Task: estimate the DFT (PBEsol) result for D03 Fe3Ga.
Answer: a 5.666 Å
In the lab, it shows a = 5.812 Å.

Task: estimate the PBE+D3 result for Na2O2 [P-62m].
Answer: a 6.179 Å and c 4.432 Å
In the lab, Na2O2 (P-62m) shows a = 6.22, c = 4.47 Å (hexagonal).

Task: estimate the PBE+D3 result for barium dihydride (BaH2) [#62].
Answer: a 6.700 Å, lattice parameter b 4.118 Å and c 7.761 Å
In experiments on it, a = 6.782, b = 4.16, c = 7.843 Å (orthorhombic cotunnite-type, 298 K, Pnma setting, neutron powder diffraction, on the paper's own axes).

Q: What does PBE+D3 give for B27-titanium monoboride?
A: The a is 6.041 Å, the lattice parameter b is 3.021 Å and the c is 4.510 Å.
When it is measured, a = 6.12, b = 3.06, c = 4.56 Å (diffraction, on the paper's own axes).

Task: estimate the r2SCAN+D3 result for hexagonal close-packed titanium.
Answer: a 2.913 Å and c 4.601 Å
Measurements on it find a = 2.95, c = 4.71 Å (hcp).

Task: estimate the DFT-LDA result for ordered Ba0.5Sr0.5TiO3 [#225].
Answer: a 7.793 Å

Task: estimate the r2SCAN+rVV10 result for La3Si2 [#127].
Answer: a 7.924 Å and c 4.446 Å
Measurements on it find a = 7.87, c = 4.5 Å.

Q: What does r2SCAN-L give for σ-Ta2Al [P42/mnm]?
A: The a is 9.906 Å and the c is 5.205 Å.
When it is measured, a = 9.828, c = 5.232 Å (Nb2Al type).

Q: What does BEEF-vdW give for cadmium telluromolybdate (CdMoTeO6) [#113]?
A: The a is 5.368 Å and the c is 9.623 Å.
Experimentally, it has a = 5.284 Å (tetragonal).

Q: What does DFT (r2SCAN) give for europium diselenide (EuSe2) [#140]?
A: The a is 6.369 Å and the c is 7.670 Å.
In the lab, it shows a = 6.396, c = 7.859 Å (tetragonal, single crystal, 273 K, single-crystal X-ray diffraction).

Task: estimate the revTPSS result for CsCu2I3 [Cmcm].
Answer: a 10.522 Å, lattice parameter b 13.610 Å and c 5.907 Å
Measurements on it find a = 10.505, b = 13.147, c = 6.072 Å (diffraction, on the paper's own axes).

Task: estimate the HSEsol result for dysprosium ferrite orthoferrite.
Answer: a 5.544 Å, lattice parameter b 7.531 Å and c 5.222 Å
In experiments on it, a = 5.596, b = 7.629, c = 5.301 Å (293 K, diffraction, on the paper's own axes).

Q: What does MS2 give for L12 ScPt3?
A: The a is 3.951 Å.
In the lab, ScPt3 (Pm-3m) shows a = 3.958 Å (ordered Cu3Au type).

Q: What does hybrid DFT (HSE06) give for stibiocolumbite (NbSbO4)?
A: The a is 5.577 Å, the lattice parameter b is 4.976 Å and the c is 11.871 Å.
As measured, NbSbO4 (Pna21) has a = 5.557, b = 4.932, c = 11.795 Å (diffraction, on the paper's own axes).

Q: What does BLYP give for La3Ni [#62]?
A: The a is 7.325 Å, the lattice parameter b is 10.561 Å and the c is 6.751 Å.

Task: estimate the rev-vdW-DF2 result for MoSi2-type Hf2Cu.
Answer: a 3.157 Å and c 11.065 Å
Measurements on it find a = 3.17, c = 11.133 Å (X-ray powder diffraction).

Task: estimate the RPBE result for TiRh [P4/mmm].
Answer: a 2.989 Å and c 3.426 Å
When it is measured, a = 2.988, c = 3.35 Å (diffraction).

Task: estimate the PBE+D3 result for Ba5In4Te4S7 [#44].
Answer: a 4.377 Å, lattice parameter b 38.909 Å and c 7.320 Å
Experimentally, Ba5In4Te4S7 (Imm2) has a = 4.376, b = 39.11, c = 7.345 Å (293 K, diffraction, on the paper's own axes).

Task: estimate the optB86b-vdW result for KV2O4(IO3)3 [#46].
Answer: a 13.836 Å, lattice parameter b 10.202 Å and c 7.895 Å
When it is measured, a = 14.136, b = 10.201, c = 8.064 Å (293 K, diffraction, on the paper's own axes).

Q: What does optB88-vdW give for FeGe2 [I4/mcm]?
A: The a is 5.912 Å and the c is 4.955 Å.
Experimentally, it has a = 5.908, c = 4.955 Å (295 K).

Q: What does optB88-vdW give for rock-salt niobium(IV) carbide [#225]?
A: The a is 4.492 Å.
When it is measured, a = 4.47 Å (face centered cubic).

Task: estimate the optB88-vdW result for wurtzstannite copper cadmium germanium sulfide.
Answer: a 7.764 Å, lattice parameter b 6.601 Å and c 6.354 Å
In experiments on it, a = 7.702, b = 6.549, c = 6.293 Å (orthorhombic wurtzite-like, diffraction, on the paper's own axes).

Task: estimate the vdW-DF2 result for β-strontium carbodiimide [#166].
Answer: a 4.019 Å and c 15.383 Å
Experiment gives it a = 3.973, c = 15.028 Å (293 K, diffraction).

Q: What does DFT (PBEsol) give for mullite-type Bi2Ga4O9?
A: The a is 7.908 Å, the lattice parameter b is 8.340 Å and the c is 5.922 Å.
In experiments on it, a = 7.93, b = 8.305, c = 5.898 Å (300 K, diffraction, on the paper's own axes).